First-principles data

crystal & space group & case & theory & result & measured \\
\hline
IrN2 & Pnnm & - & optB88-vdW & N(E) within ~0.2 eV of E_F 0.397 states/eV per atom & - \\
tetragonal Zr2Ag3 & P4/nmm, tetragonal & ε_biax = +1% in the (100) plane & PBEsol & N(E) within ~0.2 eV of E_F 0.611 states/eV per atom; E_strain 0.750 meV/atom; half-trace of the in-plane stress tensor (compression negative) 0.748 GPa & - \\
MoTa2W3 & P-3m1 & - & r2SCAN & N(E) within ~0.2 eV of E_F 0.425 states/eV per atom; direction-averaged Drude plasma frequency 7.070 eV; ω_p (basal plane) 7.051 eV; free-carrier plasma energy in the c direction 7.109 eV; directionally averaged resistivity–mean free path product 9.128 10⁻¹⁶ Ω m²; product of resistivity and electron mean free path in the ab plane 9.152 10⁻¹⁶ Ω m² & - \\
tetragonal SrCuIn2Ge & I4mm, tetragonal & lattice fixed to that of SrAuIn2Ge & r2SCAN & N(E) within ~0.2 eV of E_F 0.219 states/eV per atom; direction-averaged Drude plasma frequency 4.182 eV; ω_p (basal plane) 4.820 eV; free-carrier plasma energy in the c direction 2.452 eV; directionally averaged resistivity–mean free path product 26.29 10⁻¹⁶ Ω m²; product of resistivity and electron mean free path in the ab plane 20.12 10⁻¹⁶ Ω m² & - \\
tetragonal PdCuBiO & P4/nmm, tetragonal & - & r2SCAN & N(E) within ~0.2 eV of E_F 0.506 states/eV per atom & - \\
GeSe & Cmcm & - & r2SCAN+SOC & N(E) within ~0.2 eV of E_F 0.076 states/eV per atom & - \\
trigonal PdAuIn2 & P-3m1, trigonal & ε_biax = -3% in the (0001) plane & r2SCAN-L & N(E) within ~0.2 eV of E_F 0.503 states/eV per atom; mean Fermi speed 7.979 10⁵ m/s; E_strain 10.95 meV/atom; half-trace of the in-plane stress tensor (compression negative) -2.102 GPa & - \\
orthorhombic Cu2GeTe3 & Imm2, orthorhombic & uniaxially strained by -2.25% along [001] & LDA & N(E) within ~0.2 eV of E_F 0.180 states/eV per atom; E_strain 1.681 meV/atom; σ (uniaxial, tension positive) -0.855 GPa & - \\
PtCoO2 & R-3m & +1.5% shear strain between [1-100] and [11-20] & rev-vdW-DF2 & N(E) within ~0.2 eV of E_F 0.200 states/eV per atom; mean Fermi speed 5.723 10⁵ m/s; E_strain 0.744 meV/atom; shearing stress 1.545 GPa & - \\
orthorhombic RuIr3 & Pmmm, orthorhombic & - & r2SCAN+SOC & N(E) within ~0.2 eV of E_F 0.920 states/eV per atom; mean Fermi speed 5.209 10⁵ m/s; E − E(I4/mmm) 8.84 meV/atom & - \\
Au7Si & Fm-3m & - & WC & N(E) within ~0.2 eV of E_F 0.293 states/eV per atom & - \\
hexagonal AuZn2Ge & P63/mmc, hexagonal & - & PBEsol & N(E) within ~0.2 eV of E_F 0.382 states/eV per atom & - \\
orthorhombic ZrGe & Cmcm, orthorhombic & - & r2SCAN & N(E) within ~0.2 eV of E_F 0.334 states/eV per atom; mean Fermi speed 4.314 10⁵ m/s; arithmetic mean of the Voigt and Reuss shear moduli 70.40 GPa; Hill-averaged Young's modulus 179.0 GPa; Poisson's ratio (Hill) 0.271; polycrystalline longitudinal sound velocity 5.562 km/s & - \\
tetragonal ordered Mo0.375W0.625 & I-4m2, tetragonal & - & HSE06 & N(E) within ~0.2 eV of E_F 0.337 states/eV per atom & - \\
orthorhombic TaNbSi & Fmmm, orthorhombic & - & r2SCAN+SOC & N(E) within ~0.2 eV of E_F 0.523 states/eV per atom & - \\
tetragonal V2Al3 & P4/m, tetragonal & - & LAK & N(E) within ~0.2 eV of E_F 0.590 states/eV per atom & - \\
NiB4 & R-3m & +2% biaxial strain in the (0001) plane & PBEsol & N(E) within ~0.2 eV of E_F 0.184 states/eV per atom; E_strain 7.393 meV/atom; half-trace of the in-plane stress tensor (compression negative) 7.998 GPa & - \\
tetragonal CaAu2GaAl & I-4m2, tetragonal & - & r2SCAN & N(E) within ~0.2 eV of E_F 0.443 states/eV per atom; direction-averaged Drude plasma frequency 6.398 eV; ω_p (basal plane) 6.784 eV; free-carrier plasma energy in the c direction 5.545 eV; directionally averaged resistivity–mean free path product 10.22 10⁻¹⁶ Ω m²; product of resistivity and electron mean free path in the ab plane 9.056 10⁻¹⁶ Ω m² & - \\
L21 MnCo2Ge & - & uniaxially strained by +0.8% along [111] & OFR2 & N(E) within ~0.2 eV of E_F 0.319 states/eV per atom; mean Fermi speed 5.112 10⁵ m/s; spin polarization near E_F 97.17 %; largest local magnetic moment (spin contribution) 3.082 Bohr magnetons; E_strain 0.645 meV/atom; σ (uniaxial, tension positive) 2.809 GPa & unstrained MnCo2Ge (Fm-3m): ordered moment = 3.25 μB (for Mn, XMCD) \\
monoclinic AuGeAs2 & C2/m, monoclinic & ε_biax = +1.5% in the (010) plane & LDA & N(E) within ~0.2 eV of E_F 0.358 states/eV per atom; mean Fermi speed 8.867 10⁵ m/s & - \\
BaAgGe & P4/nmm & - & PBEsol & N(E) within ~0.2 eV of E_F 0.731 states/eV per atom; direction-averaged Drude plasma frequency 3.160 eV; ω_p (basal plane) 3.740 eV; free-carrier plasma energy in the c direction 1.412 eV; directionally averaged resistivity–mean free path product 19.13 10⁻¹⁶ Ω m²; product of resistivity and electron mean free path in the ab plane 13.86 10⁻¹⁶ Ω m² & - \\
tetragonal MgZr2Sn & I4/mmm, tetragonal & - & PBEsol & N(E) within ~0.2 eV of E_F 0.605 states/eV per atom; mean Fermi speed 4.242 10⁵ m/s; arithmetic mean of the Voigt and Reuss shear moduli 51.14 GPa; Hill-averaged Young's modulus 130.1 GPa; single-crystal elastic constant C11 137.1 GPa; single-crystal elastic constant C12 78.17 GPa & - \\
hexagonal Zr3Rh2NiGa3 & P-62m, hexagonal & - & BEEF-vdW & N(E) within ~0.2 eV of E_F 0.570 states/eV per atom & - \\
tetragonal TiPS & P4/nmm, tetragonal & - & optB86b-vdW & N(E) within ~0.2 eV of E_F 0.509 states/eV per atom & - \\
SrAg5 & P6/mmm & - & LAK & N(E) within ~0.2 eV of E_F 0.416 states/eV per atom & - \\
tetragonal TiNb5Sb2 & P-4m2, tetragonal & - & HSE06 & N(E) within ~0.2 eV of E_F 0.726 states/eV per atom & - \\
hexagonal Sc2NbB6 & P6/mmm, hexagonal & - & HSE06 & N(E) within ~0.2 eV of E_F 0.146 states/eV per atom & - \\
orthorhombic Ca2CoNiIn4 & Amm2, orthorhombic & - & optB88-vdW & N(E) within ~0.2 eV of E_F 0.671 states/eV per atom & - \\
cubic Cu2C & Fm-3m, cubic & - & MS2 & N(E) within ~0.2 eV of E_F 0.491 states/eV per atom; mean Fermi speed 6.809 10⁵ m/s & - \\
rhombohedral In5N2PAs2 & R3m, rhombohedral & ε_biax = +2.4% in the (0001) plane & PBEsol & N(E) within ~0.2 eV of E_F 0.089 states/eV per atom; E_strain 9.996 meV/atom; half-trace of the in-plane stress tensor (compression negative) 2.870 GPa & - \\
tetragonal Mg2AuCu & P4/mmm, tetragonal & - & HSE06 & N(E) within ~0.2 eV of E_F 0.245 states/eV per atom; mean Fermi speed 12.58 10⁵ m/s & - \\
cubic Sc2TiAl & Fm-3m, cubic & - & LDA & N(E) within ~0.2 eV of E_F 1.240 states/eV per atom; mean Fermi speed 2.395 10⁵ m/s; spin polarization near E_F 41.67 %; largest local magnetic moment (spin contribution) 1.336 Bohr magnetons & - \\